formula & space group & case & theory & remark & result & expt. \\
\hline
Li$_{2}$HgAl & No. 123 & - & r2SCAN & - & mass density 6.15 g cm⁻³; decomposition energy ΔE$_{d}$ (compound minus competing phases) 107 meV/atom; atomization energy per atom 2.01 eV/atom; density of states at the Fermi energy 0.28 per eV per atom & - \\
indium oxide iodide & No. 59 & - & r2SCAN+rVV10 & - & highest hole effective mass in any crystal direction 45.25 mₑ; VB1–VB2 splitting at the VBM 0.15 eV; closest approach in energy of the next band to the lowest conduction band in the vicinity of the CBM 2.07 eV; minimum energy spacing between the highest and second-highest valence bands near the band edge 0.00 eV; average in-plane m$_{e}$* 0.24 mₑ & - \\
PtSnS & No. 198 & - & HSE06 & - & calculated lowest direct bandgap 1.48 eV & - \\
CsTmS$_{2}$ & No. 194 & - & self-consistent phonons (a learned potential corrected by PBEsol, on DFT's structure as the potential relaxed it when warm) & - & V$_{atom}$ (300 K, SCPH, PBEsol-corrected machine-learned force field) 27.41 Å³/atom; anharmonicity measure σ^A at 300 K (SCPH, structure relaxed with a PBEsol-corrected MLIP) 0.24 & - \\
Hg3GaOF7 & P3m1 & - & r2SCAN+D4 & - & calculated lowest direct bandgap 1.75 eV & - \\
NaScCr$_{2}$O$_{8}$ & No. 119 & - & HSE06 & - & calculated lowest direct bandgap 3.24 eV & - \\
Sc2NS & P63/mmc & - & r2SCAN & - & electrical resistivity of a square nanowire 8 nm wide at 300 K (r2SCAN) 27.9 μΩ-cm; density × phonon-limited electrical resistivity at 300 K 107.2 μΩ cm g/cm³ & - \\
KSn$_{2}$Cl$_{5}$ & No. 140 & - & HSE06 & - & calculated band-gap energy 3.7 eV & - \\
Li$_{2}$RhGe & No. 216 & - & r2SCAN & - & calculated band-gap energy 0.0 eV & - \\
Ra$_{2}$CuZn & No. 160 & - & anisotropic Eliashberg theory in PBEsol & - & anisotropic Eliashberg T$_{c}$ 0.0 K & - \\
Li$_{2}$BeBrCl$_{3}$ & No. 148 & temperature: 300 & Boltzmann equation in PET-MAD, on a structure that the potential relaxed and DFT didn't & - & mean LTC at 300 K (phonon Boltzmann equation, machine-learned force field) 0.47 W m⁻¹ K⁻¹; lattice contribution to the thermal conductivity at 300 K, maximum over all directions (Boltzmann transport, machine-learnt potential) 0.50 W m⁻¹ K⁻¹; lattice contribution to the thermal conductivity at 300 K, minimized over direction (Boltzmann equation, ML interatomic potential) 0.45 W m⁻¹ K⁻¹; ratio of κ$_{L}$ along the most conductive direction to that along the least conductive at 300 K (Boltzmann transport, ML interatomic potential) 1.10; MLIP-BTE average κ$_{lat}$ at 300 K with no isotope scattering 0.47 W m⁻¹ K⁻¹; average phonon broadening relative to mode frequency at 300 K from the BTE with a machine-learning force field 7.1 % & - \\
nitronium hexafluorobromate & No. 148 & - & BSE on r2SCAN & - & N K-edge XLD 23.031 Mb; energy of the first N K-edge peak below the conduction band minimum (BSE) 9.2 eV & - \\
TlSbO$_{3}$ & No. 163 & - & HSE06 & - & calculated lowest direct bandgap 3.53 eV & - \\
La$_{2}$NiIrC$_{4}$ & No. 25 & - & r2SCAN with spin-orbit coupling & - & average band spin splitting at the Fermi energy calculated with r2SCAN 42 meV & - \\
ZrNb3 & P4/nmm & - & r2SCAN & - & volume per atom 19 Å³/atom & - \\
thorium hexaboride & No. 221 & - & r2SCAN & - & mass density 7.12 g cm⁻³; decomposition energy ΔE$_{d}$ (compound minus competing phases) -32 meV/atom; atomization energy per atom 6.66 eV/atom; density of states at the Fermi energy 0.21 per eV per atom & density 6.99 g/cm³ (298 K), cohesive energy 6.26 eV per atom (cubic, atomization energy from thermochemical data at 298 K) \\
Sc$_{2}$Cu$_{2}$In & No. 127 & - & r2SCAN & - & mass density 6.16 g cm⁻³; decomposition energy ΔE$_{d}$ (compound minus competing phases) -36 meV/atom; atomization energy per atom 4.07 eV/atom; density of states at the Fermi energy 0.69 per eV per atom & - \\
ordered Cs$_{0.5}$Li$_{0.5}$BeCl$_{3}$ & No. 1 & gap: G0W0 & the Bethe-Salpeter equation (on r2SCAN's bands) & - & BSE binding energy of the lowest singlet exciton 0.995 eV; energy of the first bright exciton relative to the lowest singlet exciton 145 meV; splitting between the lowest singlet and the first non-dark singlet 104 meV; total oscillator strength density of the lowest-lying bright exciton 0.54 per nm³; first bright exciton's oscillator strength in its most strongly absorbed polarisation 1.6 per nm³; singlet–triplet energy gap ΔE$_{ST}$ 169.1 meV & - \\
Rb$_{2}$PtAs$_{2}$ & No. 63 & - & r2SCAN+rVV10 & without LO-TO splitting & highest Γ-point phonon frequency 292 1/cm & - \\
NaBa$_{3}$SbO$_{6}$ & No. 167 & - & a calculation of effective masses (r2SCAN on HSE06's structure, without spin-orbit coupling) & - & abs(E$_{v}$↑ − E$_{v}$↓) 0.00 eV & - \\
ordered Ta$_{0.5}$Nb$_{0.5}$OCl$_{2}$ & No. 8 & - & r2SCAN+rVV10 & - & E$_{form}$ -2.1 eV/atom & - \\
LiBiTe$_{2}$ & No. 164 & - & r2SCAN & - & electron DOS mass 0.25 mₑ; r2SCAN electron effective mass m$_{n}$* (minimum over directions) 0.14 mₑ; largest principal electron effective mass (r²SCAN) 1.05 mₑ; energy separation to the next conduction band at the CBM 0.48 eV; hole density-of-states effective mass 2.24 mₑ; smallest principal effective mass of holes 0.43 mₑ & - \\
Zn$_{7}$O$_{6}$Cl$_{2}$ & No. 115 & - & r2SCAN+rVV10 & - & VB1–VB2 splitting at the VBM 0.50 eV; closest approach in energy of the next band to the lowest conduction band in the vicinity of the CBM 0.81 eV; minimum energy spacing between the highest and second-highest valence bands near the band edge 0.00 eV; average in-plane m$_{e}$* 0.28 mₑ & - \\
CsNaAc2O4 & R3m & - & r2SCAN & - & calculated band-gap energy 3.0 eV & - \\
zirconium chloronitride & No. 166 & - & HSE06+D3 & - & calculated lowest direct bandgap 3.19 eV; mass density 4.68 g cm⁻³; decomposition energy ΔE$_{d}$ (compound minus competing phases) -171 meV/atom & smallest direct gap 3.4 eV (at an unstated temperature, by optical absorption) \\
Cs$_{2}$CdI$_{2}$Cl$_{2}$ & No. 139 & - & HSE06 & - & calculated band-gap energy 3.4 eV & - \\
monoclinic Ag2Mo2O7 & P21/c & - & r2SCAN with independent particles and HSE06's gap & - & independent-particle electronic dielectric constant 5.51; constringence 12.0; polarization anisotropy of the absorption onset 0.06 eV; maximum theoretical power conversion efficiency (PCE) of a solar absorber layer 500 nm thick 2.6 %; α at λ = 589 nm 0.00 per μm & - \\
MgTiPt$_{2}$ & No. 225 & - & PBEsol & - & calculated band-gap energy 0.0 eV & - \\
Ba$_{3}$GeO & No. 74 & element: Ba & PET-OMAD, harmonic, on a structure that the potential relaxed and DFT didn't & - & frequency of the softest zone-centre optic mode with a machine-learning interatomic potential (negative when imaginary) 9 1/cm; highest Γ-point phonon frequency without LO-TO splitting (machine-learning potential) 296 1/cm; lowest phonon frequency at cell-doubling wavevectors from a machine-learning potential (negative if imaginary) -38 1/cm; imaginary soft-mode frequency from an ML potential (most negative value, 0 if none) -38 1/cm; phonon ω$_{max}$ (MLIP) 309 1/cm & - \\
LuPt$_{2}$Zn & No. 225 & - & r2SCAN & - & E$_{form}$ -0.9 eV/atom & - \\
Zn$_{5}$Al & No. 65 & - & PBEsol, fully quasi-harmonic & - & PBEsol orientation-averaged coefficient of linear thermal expansion α at 300 K in the full quasiharmonic approximation 35.8 ×10⁻⁶ K⁻¹ & - \\
Zr$_{2}$CoIrBi$_{2}$ & No. 122 & - & r2SCAN+rVV10 & - & m$_{e}$* 1.38 mₑ & - \\